Computed values

According to rVV10+SOC, cubic CoNiZn2 in Fm-3m has a density of states within about 0.2 eV of the Fermi energy of 0.559 states/eV per atom. According to DFT (r2SCAN), hexagonal YPd2Sn(10-10) surface in P6_3/mmc (11.8 Å film) has a density of states within about 0.2 eV of the Fermi energy of 0.463 states/eV per atom. According to DFT (r2SCAN), YNiCuZn in R3m has a density of states within about 0.2 eV of the Fermi energy of 0.542 states/eV per atom and an average Fermi velocity of 5.440 10⁵ m/s. At the HSE12s level, rhombohedral Sc4Au2CuGa(11-20) surface in R-3m (7.0 Å film) shows a density of states within about 0.2 eV of the Fermi energy of 0.523 states/eV per atom. According to DFT (LDA), the (110) surface of RhAuCu2 in P4/mmm (5.8 Å film) has a density of states within about 0.2 eV of the Fermi energy of 1.206 states/eV per atom. In the lab, CoPt (P4/mmm) shows an ordered moment of 1.7 μB (powder, for Co, neutron diffraction). At the DFT (r2SCAN) level, trigonal CoPt in P-3m1 shows a density of states within about 0.2 eV of the Fermi energy of 0.666 states/eV per atom, an average Fermi velocity of 5.102 10⁵ m/s, a spin polarization ratio near the Fermi energy of -47.47 % and a largest single-site spin moment (m_max) of 2.092 Bohr magnetons. At the r2SCAN+rVV10 level, B20 PtAl in P213 shows a density of states within about 0.2 eV of the Fermi energy of 0.196 states/eV per atom. At the DFT-PBEsol level, the (001) surface of MgZn2 in C2/c (7.2 Å film) shows a density of states within about 0.2 eV of the Fermi energy of 0.315 states/eV per atom. At the DFT-PBEsol level, monoclinic Ti3Cu2Al4(0 0 1) surface in C2/m (6.8 Å film) shows a density of states within about 0.2 eV of the Fermi energy of 0.803 states/eV per atom. According to DFT (r2SCAN), cubic ZrAuZn2 in F-43m has a density of states within about 0.2 eV of the Fermi energy of 0.342 states/eV per atom and an average Fermi velocity of 6.685 10⁵ m/s. According to BEEF-vdW, orthorhombic AgInS2 in Pmn2_1 has a density of states within about 0.2 eV of the Fermi energy of 0.053 states/eV per atom. According to HISS, tetragonal SrMg2InSn(1 0 0) surface in I4mm (4.7 Å film) has a density of states within about 0.2 eV of the Fermi energy of 0.443 states/eV per atom. At the AM05 level, hexagonal ordered ScP0.5As0.5(11-20) surface in P6_3/mmc (9.4 Å film) shows a density of states within about 0.2 eV of the Fermi energy of 0.329 states/eV per atom. At the BEEF-vdW level, the (010) surface of Au2Ag7Ga2 in C2/m (12.0 Å film) shows a density of states within about 0.2 eV of the Fermi energy of 0.336 states/eV per atom. According to r2SCAN+D3(BJ), rhombohedral LaY4Se5(11-20) surface in R-3m (6.1 Å film) has a density of states within about 0.2 eV of the Fermi energy of 0.619 states/eV per atom. At the r2SCAN+SOC level, tetragonal BaAuSn3 in I4mm shows a density of states within about 0.2 eV of the Fermi energy of 0.235 states/eV per atom. According to hybrid DFT (HSE06), tetragonal Nb2PdSi2(1 0 0) surface in P4/mbm (15.9 Å film) has a density of states within about 0.2 eV of the Fermi energy of 0.517 states/eV per atom. At the DFT-PBEsol level, monoclinic Pt2Pd3Zn2(1 0 0) surface in C2/m (13.1 Å film) shows a density of states within about 0.2 eV of the Fermi energy of 0.806 states/eV per atom. According to hybrid DFT (HSE06), tetragonal Ti3Mo2Al(1 0 1) surface in P4/mmm (12.1 Å film) has a density of states within about 0.2 eV of the Fermi energy of 0.701 states/eV per atom. At the DFT (r2SCAN) level, a (100) surface slab of Ru3CoAl4 (about 8 Å thick ({110} on the underlying cubic axes), with Cu for the outermost Al) shows a density of states within about 0.2 eV of the Fermi energy of 0.696 states/eV per atom, a spin polarization ratio near the Fermi energy of -32.66 % and a largest single-site spin moment (m_max) of 1.980 Bohr magnetons. At the hybrid DFT (HSE06) level, the (111) surface of PuRh3 in Pm-3m (11.4 Å film) shows a density of states within about 0.2 eV of the Fermi energy of 0.949 states/eV per atom. At the mBEEF level, orthorhombic WIrCo2 in Cmcm shows a density of states within about 0.2 eV of the Fermi energy of 0.439 states/eV per atom, a spin polarization ratio near the Fermi energy of 14.55 % and a largest single-site spin moment (m_max) of 1.075 Bohr magnetons. According to DFT (r2SCAN), orthorhombic SrCa2Au(0 1 0) surface in Pnma (9.9 Å film) has a density of states within about 0.2 eV of the Fermi energy of 0.903 states/eV per atom. At the AM05 level, hexagonal Sr2CaAg6(10-10) surface in P6/mmm (21.2 Å film) shows a density of states within about 0.2 eV of the Fermi energy of 0.344 states/eV per atom.